First-principles data

With PBE, we obtain for cubic Al₄SbAs₃ (P4̄3m, cubic) an elastic constant C44 of 46.30 GPa, a Poisson's ratio (Hill average) of 0.254, a Vickers hardness (empirical estimate) of 5.492 GPa, a longitudinal speed of sound in a polycrystal of 5.423 km/s, a transverse speed of sound in a polycrystal of 3.112 km/s and an elastic Debye temperature of 351.4 K. With PET-OMat-S (machine-learned potential), we obtain for monoclinic sodium nickel oxide (P2₁/c, monoclinic) ((001) in-plane biaxial strain of +3%) an energy relative to the unstrained cell of 11.03 meV/atom and a mean in-plane stress, positive in tension of 5.476 GPa. With HSE06, we obtain for tetragonal Ca₂TiRuO₆ (P4/mmm, tetragonal) (lattice parameters set to Sr₂TiRuO₆ values) a computed band gap of 0.00 eV. With SevenNet-0 (machine-learned potential), we obtain for Zr3VC4 (Pm-3m) a volume of 12.3 Å³ per atom. With optB88-vdW, we obtain for triclinic Sn₄Ge₄Te₉S₃ (P1, triclinic) a computed smallest direct gap of 0.437 eV. With optB88-vdW, we obtain for hexagonal TaWSe₂Te₂ (P6̄m2, hexagonal) a density of states within about 0.2 eV of the Fermi level of 0.535 states/eV per atom. Calculations on orthorhombic yttrium tantalate (Imm2, orthorhombic) with r2SCAN yield a volume of 21.9 Å³ per atom. Measurements on YTaO4 (P2/c) find a volume of 12.21 Å³/atom (diffraction). With r2SCAN, we obtain for rhombohedral CoFe (R3̄m, rhombohedral) a net moment of 2.25 μB per atom. When CoFe (Pm-3m) is measured, the saturation moment per atom is 2.5 μB (0 K). Calculations on Mg3HgSTe3 (Pmm2) with r2SCAN+SOC (remark: doubtful: it includes the strain energy of another functional's geometry) yield an energy of formation of -0.90 eV per atom. Calculations on CaPbSn2O6 (Pmm2) with r2SCAN yield a density of 7.143 g/cm³, a mean distance to the nearest neighbour of 2.122 Å, a lattice constant a of 4.044 Å, a lattice constant b of 8.112 Å, a lattice constant c of 4.115 Å and a mean distance from the Sn site to its 6 nearest neighbours of 2.045 Å. Calculations on hexagonal CsW₃O₉ (P6/mmm, hexagonal) (+1% strain along [0001], no Poisson relaxation) with PBE yield a density of states within about 0.4 eV of the Fermi level of 0.123 states/eV per atom. Calculations on tetragonal AgCuAl₂Se₄ (I4̄, tetragonal) with PBE+D3(BJ) yield a mean electron mass of 0.12 electron masses.